DFT results

According to HSE03, VRu<sub>2</sub>Zn (P4/mmm) has an atomic volume of 13.3 Å³/atom.

At the MS2 level, HfAgGa (P-6m2) shows an atomic volume of 17.5 Å³/atom.

At the r²SCAN level, InO (I4/mmm) (+2% biaxial strain in the (001) plane) shows an atomic volume of 18.8 Å³/atom.

At the PET-OMat-S (machine-learned potential) level, Sr2AgAuO4 (C2/m) (+1% biaxial strain in the (100) plane) shows an atomic volume of 16.4 Å³/atom.

According to GGA-PBEsol, Ca<sub>6</sub>ZrO<sub>8</sub> (Fm-3m) has an atomic volume of 14.2 Å³/atom.

According to PET-OMAD-S (machine-learned potential), LuCuS<sub>2</sub> (P-42<sub>1</sub>m) has an atomic volume of 18.7 Å³/atom. In experiments on LuCuS2 (Pnma), the volume is 20.06 Å³/atom (diffraction).

According to GGA-PBEsol, Cu<sub>2</sub>SnTe<sub>3</sub> (Imm2) (at 4.5 GPa) has an atomic volume of 26.1 Å³/atom.

According to GGA-PBEsol, Ti3Cu4 (I4/mmm) has an atomic volume of 13.4 Å³/atom. In the lab, Ti3Cu4 (I4/mmm) shows a volume of 13.86 Å³/atom (diffraction).

According to r²SCAN, Ni<sub>5</sub>Al (Cmmm) (-4.5% uniaxial strain along [001]) has an atomic volume of 10.7 Å³/atom.

According to HSE06, BaCaSbF (P4/nmm) has an atomic volume of 29.9 Å³/atom.

According to rSCAN, Ti<sub>3</sub>Rh (Fm-3m) (remark: not the ground state) has an atomic volume of 15.7 Å³/atom.

According to LDA, PbGe<sub>7</sub> (I-42m) has an atomic volume of 23.5 Å³/atom.

At the HSE06 level, ordered Zr<sub>1.5</sub>Ti<sub>1.5</sub>C<sub>2</sub> (C2) shows an atomic volume of 13.6 Å³/atom.

At the r²SCAN level, CsKAuP (P2<sub>1</sub>/m) (at 1 GPa) shows an atomic volume of 30.4 Å³/atom.

According to vdW-DF-cx, MgYAg<sub>2</sub> (Fm-3m) has an atomic volume of 20.7 Å³/atom.

According to r²SCAN, TiAu3 (R-3m) has an atomic volume of 17.5 Å³/atom.

According to GGA-PBEsol, trilithium nitride (Pm-3m) has an atomic volume of 14.3 Å³/atom. In the lab, Li3N (P6/mmm) shows a volume of 11.36 Å³/atom (diffraction).

At the GGA-PBEsol level, AcAgOSe (P4/nmm) shows an atomic volume of 20.4 Å³/atom.

At the BLYP level, SrYPt<sub>2</sub> (Amm2) shows an atomic volume of 25.8 Å³/atom.

According to PET-MAD-S 1.6 (machine-learned potential), Y3InS (Pm-3m) has an atomic volume of 27.5 Å³/atom.

At the SevenNet-l3i5 (machine-learned potential) level, ZnSn<sub>2</sub>O<sub>5</sub> (Cmcm) shows an atomic volume of 13.7 Å³/atom.

According to r²SCAN, HfSnGe<sub>2</sub>O<sub>8</sub> (Cmmm) has an atomic volume of 10.8 Å³/atom.

At the PET-OMat-S (machine-learned potential) level, In2SnS (I-42d) (+0.75% uniaxial strain along [110]) shows an atomic volume of 32.4 Å³/atom.

According to HSE06, CaIn2GaAl (I-4m2) has an atomic volume of 24.7 Å³/atom.